Simulation summary

- CdSe (P63/mmc, hexagonal): DFT-PBEsol average volume per atom 22.7 Å³ per atom [lab value: CdSe (P63mc): volume = 28.05 Å³/atom (diffraction)]
- Al3InO6 (R3, rhombohedral): PET-MAD-S 1.6+D3(BJ) (machine-learned potential) average volume per atom 9.4 Å³ per atom
- Fe2BiScO6 (R3, rhombohedral): DFT-PBEsol (remark: doubtful) direction-averaged hole mass m_h (harmonic mean) 1.365 m0
- Cd6Se5Te (R3, rhombohedral), uniaxial [0001] strain of +2%, laterally clamped: DFT (LDA) (remark: doubtful) strain energy E_s 2.684 meV/atom